ZnSbAsO (space group P4/nmm), at 3 GPa by PBEsol => average volume per atom 16 Å3/atom
Au₃Cu₃Sn₂ (space group Amm2) by PBEsol => average volume per atom 17 Å3/atom
silver thioarsenite (space group R3c), +3% uniaxial strain along [0001], other dimensions held by SevenNet-l3i5 (machine-learned potential) (remark: doubtful: it relaxed to a cell whose proportions differ from the given one's by over 8%) => E(ε) − E(0) 0.918 meV atom⁻¹, σ_uniaxial (tensile > 0) 0.428 GPa
CuAu-ordered Ga₀.₅Al₀.₅N, -0.5% biaxial strain in the (110) plane by PBE => E(ε) − E(0) 0.491 meV atom⁻¹, half-trace of the in-plane stress tensor (compression negative) -1.336 GPa
Ge₂As₂Te₅ (space group P3m1), P3m1 order with 29% unlike pairs by rev-vdW-DF2 => formation energy from the elements -0.1 eV atom⁻¹
TaNbC2 (space group R-3m), +1.5% uniaxial strain along [0001] by r2SCAN => DOS near EF (about ±0.2 eV) 0.329 states/eV per atom, mean Fermi velocity ⟨vF⟩ 7.673 10⁵ m/s, E(ε) − E(0) 3.573 meV atom⁻¹, σ_uniaxial (tensile > 0) 6.889 GPa
ordered Si₀.₅Sn₀.₅ (space group P6₃mc), +1% uniaxial strain along [1-100] by PBEsol => lowest Γ-point phonon frequency excluding acoustic modes (imaginary reported as negative) 45.12 1/cm
SnPbGe₂ (space group P-4m2), -0.5% biaxial strain in the (110) plane by optB86b-vdW (remark: doubtful) => DOS near EF (about ±0.2 eV) 0.130 states/eV per atom
Ni (space group Fm-3m), +1.5% biaxial strain in the (111) plane by PBEsol => DOS near EF (about ±0.2 eV) 1.693 states/eV per atom, mean Fermi velocity ⟨vF⟩ 2.797 10⁵ m/s, degree of spin polarisation around EF -79.61 %, maximum local spin moment 0.620 μ_B, E(ε) − E(0) 6.169 meV atom⁻¹, half-trace of the in-plane stress tensor (compression negative) 6.380 GPa; vs experiment: unstrained Ni (Fm-3m): ordered moment 0.62 μB (for Ni, neutron scattering)
Sn3Sb4 (space group P63/m) by MS2 (remark: doubtful: it includes the strain energy of another functional's geometry) => formation energy from the elements 0.1 eV atom⁻¹
YbMg₂SbBi (space group P3m1), -1.5% uniaxial strain along [0001] by HSE06 (remark: 4f levels left out) => calculated smallest valence-to-conduction band gap at the same k-point 1.398 eV
γ-iron orthosilicate (space group Fd-3m), on the lattice of Pd2SiO4 by PBEsol => net magnetization 1.1 μB/atom
WSi (space group Cmmm) by PBE => DOS near EF (about ±0.2 eV) 0.608 states/eV per atom, mean Fermi velocity ⟨vF⟩ 7.811 10⁵ m/s
Cs2LiBiBr6 (space group Fm-3m) by PBE+D3 => average volume per atom 36 Å3/atom
CdMnCl₄, 2D slab, +1.2% biaxial strain in its plane by PW91 => maximum local spin moment 4.664 μ_B, E(ε) − E(0) 1.524 meV atom⁻¹, avg. in-plane σ2D (tension > 0) 0.479 N/m
ScGaO3 (space group P63/mmc) by r2SCAN => average volume per atom 11 Å3/atom